Calculated properties

According to linear response in r2SCAN, ZnRe (space group P-6m2, no. 187) has an e-ph coupling parameter λ from the r²SCAN meta-GGA of 0.67.
According to linear response in r2SCAN, Al2ZnSc (space group P4/mmm, no. 123) has an e-ph coupling parameter λ from the r²SCAN meta-GGA of 0.20.
According to linear response in r2SCAN, LiCaPd2H6 (space group Fm-3m) has an e-ph coupling parameter λ from the r²SCAN meta-GGA of 0.43.
At the linear response in r2SCAN level, Pb4AuNi3Zr4 (space group P-43m, no. 215) shows an e-ph coupling parameter λ from the r²SCAN meta-GGA of 0.15.
Measurements on SnAs (Fm-3m) find an electron–phonon coupling constant of 0.66 (single crystal, by McMillan's formula, inverted McMillan equation from Tc and calorimetric Debye temperature). According to linear response in r2SCAN, rock-salt SnAs (space group Fm-3m) has an e-ph coupling parameter λ from the r²SCAN meta-GGA of 0.55.
According to linear response in r2SCAN, B2 OsTi has an e-ph coupling parameter λ from the r²SCAN meta-GGA of 0.08.
According to linear response in r2SCAN, PbLa3O (space group Pm-3m, no. 221) has an e-ph coupling parameter λ from the r²SCAN meta-GGA of 0.78.
According to linear response in r2SCAN, AgLiB2 (space group R3m, no. 160) has an e-ph coupling parameter λ from the r²SCAN meta-GGA of 0.85.
At the linear response in r2SCAN level, InRhRuTi (space group R-3m, no. 166) shows an e-ph coupling parameter λ from the r²SCAN meta-GGA of 0.05.
At the linear response in r2SCAN level, Au2Sc (space group I4/mmm, no. 139) shows an e-ph coupling parameter λ from the r²SCAN meta-GGA of 0.18.
According to linear response in r2SCAN, CuPdNa2H6 (space group Fm-3m, no. 225) has an e-ph coupling parameter λ from the r²SCAN meta-GGA of 0.46.
According to linear response in r2SCAN, Os2TcZr3 (space group Immm, no. 71) has an e-ph coupling parameter λ from the r²SCAN meta-GGA of 0.13.
At the linear response in r2SCAN level, Y2RuH6 (space group Fm-3m) shows an e-ph coupling parameter λ from the r²SCAN meta-GGA of 0.52.
At the linear response in r2SCAN level, BiPbPt2 (space group P-6m2, no. 187) shows an e-ph coupling parameter λ from the r²SCAN meta-GGA of 0.51.
At the linear response in r2SCAN level, LaRhIn (space group P-62m) shows an e-ph coupling parameter λ from the r²SCAN meta-GGA of 0.79.
At the linear response in r2SCAN level, Ti2CN (space group R-3m, no. 166) shows an e-ph coupling parameter λ from the r²SCAN meta-GGA of 0.46.